DFT results

Within HSE06, the NaCl-type CaSe(1 1 0) surface (4.2-Å-thick slab) is found to have an E_vac − E_VBM of 5.5 eV. An indium-for-tin substitution (site 1 of 2) in Sn2GeSiO8 [#44] (on 1 of 8 sublattice sites) was studied in PBE+D3, where its calculated width of the largest electronic gap close to EF equals 1.770 eV and its calculated E_LUMO − E_HOMO equals 0.000 eV. Within PBE+D3, a 2D slab of Sb2Se2Te [#160] (3-layer-thick film) (remark: doubtful) is found to have an E_vac − E_VBM of 4.3 eV. Within MACE-MPA-0+D3(BJ) (machine-learned potential), Ge3N2O3 [#63] is found to have a volume per atom of 11 Å³/atom. Within PBEsol, the NaSn2As2(11-20) surface [#166] (6.1-Å-thick slab) (remark: doubtful: it includes the strain energy of another functional's geometry) is found to have an E_surf of 0.7 J/m2. A 2D slab of GeSb2Se4 [#160] (1L) was studied in rVV10, where its energy of cleavage equals 0.5 J/m2. Within PBE, the (11-20) surface of AlCu [R-3m] (5.6 Å film) is found to have an E_surf of 1.1 J/m2. In the lab, Si3N4 (amorphous) shows a band gap of 5.0 eV (298 K). Within GLLB-SC, β-Si3N4 is found to have a calculated bandgap energy of 7.2 eV. the TiMoSi4(1 1 0) surface [#22] (6.1-Å-thick slab) was studied in r2SCAN, where its electronic DOS in a window of about ±0.2 eV centered on the Fermi energy equals 0.546 states/eV per atom. A neutral zinc vacancy defect in Zn2SiO4 phase II (periodic cell with 28 atoms) was studied in AM05, where its total spin magnetic moment of the cell equals 2 Bohr magnetons and its highest spin moment of any atom equals 0.244 Bohr magnetons. Within PBE, a (11-20) film of NbN (about 8 Å thick) is found to have an electronic DOS in a window of about ±0.2 eV centered on the Fermi energy of 0.524 states/eV per atom. A neutral zirconium vacancy defect (6-fold site) in Zr3Hf3N8 [#44] (periodic cell with 28 atoms) was studied in PBE, where its average outward relaxation of the first-neighbor shell around the defect equals 0.210 Å and its maximum change in position of a host atom equals 0.219 Å. In experiments on MoTe2 (1T' (monoclinic), P21/m), the work function is 4.5 eV (film, UPS). Within r2SCAN, a sheet of MoTe2 [P21/m] (3 layers) is found to have a WF of 4.6 eV. A neutral gallium antisite on the phosphorus site in Ga4N2PAs [#156] (supercell size: 32 atoms, reference: pure elements) was studied in PBEsol (remark: doubtful: it includes the strain energy of another functional's geometry), where its ΔEf equals 1.6 eV. the TiSi(1 1 0) surface [#225] (9.0-Å-thick slab) was studied in PBE, where its E_surf equals 1.9 J/m2. Experiment gives S (Fddd) a volume of 25.76 Å³/atom (298 K, diffraction). S [#154] was studied in r²SCAN+D3(BJ), where its volume per atom equals 25 Å³/atom.